HISS gives WNi8 (I4/mmm, no. 139) a theoretical energy gap of 0.00 eV.
EV93 predicts that K4NiP2S8 (P-1, no. 2) (remark: doubtful) has a hole effective mass (harmonic mean over directions) of 9.186 mₑ.
GFN1-xTB (tight binding) predicts that Ga2AlP2As (Imm2, no. 44) has a volume per atom of 22.3 A^3/atom.
DFT (PBEsol) gives NdScSi (I4/mmm, no. 139) (remark: doubtful) a unit cell dimension c of 15.73 Å. Experimentally, NdScSi (I4/mmm) has a = 4.289, c = 15.705 Å (single crystal, single-crystal X-ray diffraction).
hybrid DFT (HSE06) gives B8 barium oxide (uniaxial strain ∥ [1-100]: -1.2%) a theoretical Eg^dir of 3.833 eV, a strain energy per atom of 0.716 meV/atom and a σ (uniaxial, tension positive) of -0.936 GPa. In experiments on unstrained BaO (NaCl type, Fm-3m), the smallest direct gap is 3.98 eV (single crystal, 2 K, direct gap at X point).
DFT (r2SCAN) predicts that In4N3As (P3m1, no. 156) (uniaxial strain ∥ [0001]: -2.4%) has a volume per atom of 18.1 A^3/atom.
PET-MAD-S 1.6 (machine-learned potential) gives CsRb2Cl3 (P-3m1) an incompressibility of 16 GPa.
DFT (PBEsol) gives Sc2ZrTiAg8 (I4/mmm, no. 139) a magnetization M of 0.08 Bohr magnetons per atom.
BEEF-vdW gives Fe2CoGe (P4/mmm, no. 123) (-1% isotropic strain within the (100) plane) an electronic DOS in a window of about ±0.2 eV centered on the Fermi energy of 0.886 states/eV per atom, an avg. Fermi velocity vF of 2.038 10⁵ m/s, an electron spin polarization in an energy window around EF of -66.41 %, a maximum local spin moment of 2.391 Bohr magnetons, a strain energy per atom of 0.856 meV/atom and an average in-plane stress (tensile positive) of -1.114 GPa.
DFT (r2SCAN) gives Hf6Al3CN2 (C2/m, no. 12) (remark: doubtful) a ΔE_mix vs. R-3m Hf2AlN and R-3m Hf2AlC of -22.21 meV/atom.
DFT (PBEsol) predicts that Ba2Bi2O5 (Ima2, no. 46) (using the Ba2In2O5 cell parameters) has a minimum optical phonon frequency ω_min at the Γ point (imaginary modes negative) of -177.7 cm^-1.
DFT (LDA) predicts that Ga7PAs6 (I-4m2) (remark: doubtful: it includes the strain energy of another functional's geometry) has an E_form of -0.32 eV per atom.
PET-OMAD-S (machine-learned potential) gives Al2AsSb (Pmn2_1, no. 31) (at a pressure of 6 GPa) an isotropic average of the lattice thermal conductivity tensor at 300 K of 12.46 W/(m·K) and an average κL at 300 K (isotopically pure) of 12.55 W/(m·K).
DFT (PBEsol) predicts that Ce2TiAlO6 (R-3, no. 148) has a highest Γ-point phonon frequency of the simulation cell of 722.0 cm^-1 and a maximum local spin moment of 0.964 Bohr magnetons.
hybrid DFT (HSE06) gives spinel CdIn2O4 (Fd-3m) (-2% biaxial strain in the (110) plane) a theoretical energy gap of 2.57 eV.
DFT (PBEsol) predicts that La2NiPd (P4/mmm, no. 123) (remark: without LO-TO splitting) has an ω_max(Γ) of 125 cm^-1.